| Compound | Symmetry | Case | experiment | Functional | Result |
|---|---|---|---|---|---|
| TiCoGa5 | P4/mmm | - | - | DFT-r2SCAN | shear modulus of elasticity 60 GPa; Young's modulus 155 GPa |
| Ba2CuGeSi2 | Fmmm, No. 69 | (012) slab | - | DFT-r2SCAN | E_vac − EF 2.97 eV |
| Pb2IClF2 | P4mm | - | - | r2SCAN+rVV10 | shear modulus of elasticity 18 GPa; Young's modulus 47 GPa |
| MgAl2S4 | Fd-3m | temperature: 300 | - | DFT-r2SCAN | κL along c at 300 K (r2SCAN-BTE) 10.58 W/m·K |
| ZnNiMnO4 | Imma, No. 74 | temperature: 300 | - | Boltzmann equation in PET-OMat, on a structure that the potential relaxed and DFT didn't | wave-like tunneling fraction of κL at 300 K from the Boltzmann transport equation with a machine learning potential 1.75 %; relative weight of the four-phonon channel in the scattering of phonons that carry heat, from MLIP-based Boltzmann transport at 300 K 5.6 %; phonon MFP at 50% of cumulative κL at 300 K from the Boltzmann transport equation with an MLIP 101.0 nm; κph(300 K) along a from Boltzmann transport with a machine-learned force field 14.88 W/m·K; BTE-calculated LTC along the b axis at 300 K using a machine-learning force field (MLFF) 20.68 W/m·K; MLIP-based BTE lattice thermal conductivity along c at 300 K 17.92 W/m·K |
| A15 V3Ge | Pm-3n | gap: HSE06, wavelength: 193, period: 100, width: 30, height: 150 | - | Meep, on r2SCAN | WGP ER (λ = 193 nm) 22.3 dB; wire-grid polarizer transmittance at 193 nm 30 % |
| K2Th2S5 | Cmce, No. 64 | - | - | r2SCAN+rVV10 | ρ 4.97 g/cm^3; E_compound − E_competing phases 22 meV atom⁻¹; energy of cohesion 5.40 eV atom⁻¹ |
| Pt3Se2 | R32, No. 155 | - | - | DFT-r2SCAN | calculated band gap 0.00 eV |
| hexagonal Co2Ge | P63/mmc | - | density 8.91 g/cm³ (hexagonal) | r2SCAN+rVV10 | ρ 9.27 g/cm^3; E_compound − E_competing phases 131 meV atom⁻¹; energy of cohesion 4.62 eV atom⁻¹; density of states at the Fermi energy 0.62 per eV per atom |
| Y2AsBr2 | P-3m1, No. 164 | - | - | DFT-r2SCAN | r2SCAN resistivity of a square wire of width 8 nm at 300 K, including any spin-orbit correction 39.4 μΩ cm; r2SCAN Drude scattering time τ of electrons at 300 K, including any SOC correction 13.3 fs; electrical resistivity due to phonon scattering at 77 K in the Ziman approximation, using r2SCAN with any correction for spin-orbit interaction 5.91 μΩ cm; bare plasma frequency from the r2SCAN functional, after any correction for spin-orbit effects 3.24 eV; r2SCAN phonon-limited temperature coefficient of resistivity α at 300 K with any correction for spin-orbit coupling 0.357 % per K; resistivity anisotropy ρ_max/ρ_min (r2SCAN, with any spin-orbit correction) 74.79 |
| Zr5N2 | C2/c, No. 15 | - | - | DFT-r2SCAN | r2SCAN plasma frequency 2.18 eV; r2SCAN resistivity of a square wire of width 8 nm at 300 K 104.9 μΩ cm; Ziman resistivity ρe-ph at T = 77 K (r²SCAN) 12.25 μΩ cm; Drude relaxation time at 300 K (r2SCAN) 10.7 fs; r2SCAN phonon-limited TCR at 300 K 0.389 % per K; resistivity ratio of the least conductive to the most conductive direction at the r2SCAN level 1.36 |
| NbPtSi | Pnma, No. 62 | - | - | the Boltzmann equation for a metal (on r2SCAN's electron-phonon coupling, with PBEsol's spin-orbit correction) | electron MFP at 300 K (r²SCAN, incl. SOC correction if any) 2.1 nm; ρph(300 K) from r2SCAN with any SOC correction 122.82 μΩ cm; r2SCAN resistivity of a square wire of width 8 nm at 300 K, including any spin-orbit correction 121.6 μΩ cm; r2SCAN Drude scattering time τ of electrons at 300 K, including any SOC correction 6.3 fs; resistivity anisotropy ρ_max/ρ_min 1.69; phonon contribution to the resistivity at T = 300 K along the best-conducting axis 99.05 μΩ cm |
| La2Pt4Ga3 | Cmce, No. 64 | - | - | DFT-r2SCAN | net spin moment 0.00 Bohr magnetons per atom |
| ZnGaPS | R3m, No. 160 | - | - | DFT-r2SCAN | ρ 4.12 g/cm^3; E_compound − E_competing phases 25 meV atom⁻¹; energy of cohesion 3.39 eV atom⁻¹ |
| Ti3AsN | Cmcm, No. 63 | - | - | DFT-r2SCAN | net spin moment 0.00 Bohr magnetons per atom |
| CaNb4O10 | P1, No. 1 | - | - | DFT-HSE06 | calculated band gap 0.98 eV |
| AgCuCdSiSe4 | Pc, No. 7 | - | - | DFT-r2SCAN | calculated band gap 0.75 eV |
| PbGe3 | P-4m2, No. 115 | - | - | r2SCAN+rVV10, from the optical spectrum | ħω_p (Drude) 1.76 eV |
| BeGeAsP | Cc | - | - | strained cells' levels (r2SCAN, without spin-orbit coupling) | DP constant for holes 2.2 eV |
| NiTiF6 | R-3, No. 148 | - | - | Boltzmann equation in r2SCAN | relative coherence contribution to the lattice thermal conductivity at 300 K (BTE, r2SCAN) 6.19 %; mode-averaged phonon linewidth normalized by frequency at 300 K with the r2SCAN meta-GGA 2.6 % |
| SrGa2As2 | P2/m, No. 10 | - | - | DFT-r2SCAN | static dielectric constant ε0 17.4 |
| chalcopyrite CuAlTe2 | - | - | thermal conductivity 5.6 W/(m K) (300 K, less the electrons' part) | Boltzmann equation in the hybrid HSE06 | κC/(κP + κC) at 300 K (phonon BTE, HSE06) 1.24 %; highest-to-lowest directional ratio of lattice thermal conductivity κl at 300 K obtained by solving the BTE with HSE06 1.02; κL along the lowest-κL direction (HSE06, 300 K) 8.34 W/m·K; average phonon linewidth-to-frequency ratio at 300 K from the Boltzmann transport equation with HSE06 1.09 %; average κL at 300 K (HSE06, BTE) 8.39 W/m·K |
| AgAsO3 | R-3, No. 148 | - | - | DFT-r2SCAN | lattice thermal conductivity along the most conductive direction at 300 K (BTE, r2SCAN) 4.59 W/m·K |
| Y2ScTe4 | C2/m, No. 12 | - | - | DFT-r2SCAN | E_form -1.59 eV atom⁻¹ |